## ZrNiSi2 [Pmn2_1], -1% biaxial strain parallel to (001)
DFT-PBEsol results
lattice constant a: 3.810 Å
lattice constant b: 5.588 Å
lattice constant c: 5.224 Å
density: 6.153 g/cm³
mean distance to the nearest neighbour: 2.430 Å
shortest distance from Zr to its first shell of neighbours: 2.701 Å

## FeCoNi [P3m1], uniaxial strain ∥ [0001]: -3%
DFT-PBEsol results
magnetic moment: 1.54 μB/atom
experiment: unstrained Fe0.3333Co0.3333Ni0.3333 (alloy, Fm-3m): saturation moment per atom 1.7 μB (5 K, SQUID magnetometry)

## In3ClBr2 [P-6m2]
PET-OMat-S (machine-learned potential) results
volume: 36.2 Å³/atom

## hexagonal zinc sulfide, -2.4% biaxial strain parallel to (11-20)
DFT-PBE results
lowest optical phonon at the zone centre (negative if imaginary): 63.47 cm⁻¹
mean electronic relative permittivity: 5.848
long-wavelength refractive index (mean over directions): 2.418
experiment: unstrained ZnS (phase not stated): electronic permittivity 5.13 (square of refractive index), refractive index 2.36 (Ag-activated scintillator)

## B2 NiAl [Pm-3m], on the lattice of RuAl
RPBE results
remark: without LO-TO splitting
highest zone-center phonon: 223 cm-1

## CdCrSi [C2]
DFT (LDA) results
density of states within about 0.2 eV of the Fermi level: 0.743 states/eV per atom
largest spin moment on one atom: 0.000 μB

## Ge2Sc2Se5 [P-3m1]
rev-vdW-DF2 results
electron effective mass: 0.24 m_e

## BaMn2Bi2 [I4/mmm], +3.6% biaxial strain in the (100) plane
DFT (r2SCAN) results
largest spin moment on one atom: 4.163 μB
experiment: unstrained BaMn2Bi2 (ThCr2Si2-type, I4/mmm): ordered moment 3.83 μB (single crystal, for Mn, 4 K, single-crystal neutron diffraction)

## Al4AsP3 [P-43m], +1.5% biaxial strain parallel to (111)
GFN1-xTB (tight binding) results
energy relative to the unstrained cell: 4.186 meV/atom
mean in-plane stress, positive in tension: 2.007 GPa

## ZnSc2PbO6 [P-6m2]
SevenNet-l3i5 (machine-learned potential) results
formation energy: -2.12 eV/atom

## antifluorite lithium sulfide
PBE+D3 results
calculated band gap: 3.72 eV

## CrNi3 [R-3m], -3.6% biaxial strain in the (0001) plane
DFT-PBEsol results
magnetic moment: 0.29 μB/atom